DFT results

At the Tersoff (force field) level, wurtzite ZnO (P63mc) (-1% biaxial strain in the (0001) plane) shows an atomic volume of 12 Å³ per atom. When unstrained ZnO (P63mc) is measured, the volume is 11.90 Å³/atom (293 K, diffraction).
According to PET-OMat-S (machine-learned potential), ZrWC (P3m1) has an atomic volume of 14 Å³ per atom.
According to DFT-LDA, PtAu (P4/mmm) has an atomic volume of 16 Å³ per atom.
At the GGA-PBEsol level, SnZn2O3 (I4/mmm) shows an atomic volume of 12 Å³ per atom.
According to GGA-PBE, rock-salt BaSe has an atomic volume of 37 Å³ per atom. In the lab, it shows a volume of 35.94 Å³/atom (diffraction).
According to DFT-LDA, half-Heusler LiZnAs (F-43m) (-2% (001) biaxial strain) has an atomic volume of 16 Å³ per atom.
At the PET-OMat-S (machine-learned potential) level, InGa3P4 (P-4m2) shows an atomic volume of 22 Å³ per atom.
According to DFT-LDA, Be2AlRh3 (P-3m1) has an atomic volume of 11 Å³ per atom.
At the DFT-LDA level, Y4P3S (Pm-3m) shows an atomic volume of 21 Å³ per atom.
According to r²SCAN, Nowotny–Juza LiZnP (under 12 GPa pressure) has an atomic volume of 14 Å³ per atom. Experimentally, LiZnP (F-43m) at ambient pressure has a volume of 16.08 Å³/atom (diffraction).
According to revPBE, Zn2SSe (P-6m2) has an atomic volume of 18 Å³ per atom.
According to revPBE, Ir3Pd (Pm-3m) has an atomic volume of 15 Å³ per atom.
At the PET-MAD-S 1.6+D3(BJ) (machine-learned potential) level, B2NP (P-4m2) (-1.5% biaxial strain in the (001) plane) shows an atomic volume of 8 Å³ per atom.
According to r²SCAN, TiTaGe2 (R-3m) has an atomic volume of 18 Å³ per atom.
According to GGA-PBE, cooperite (PtS) (under uniaxial strain of -2.25% in the [001] direction) has an atomic volume of 19 Å³ per atom. When unstrained PtS (P42/mmc) is measured, the volume is 18.36 Å³/atom (diffraction).
According to GGA-PBEsol, AlB2-type YB2 has an atomic volume of 12 Å³ per atom. Measurements on it find a volume of 11.98 Å³/atom (diffraction).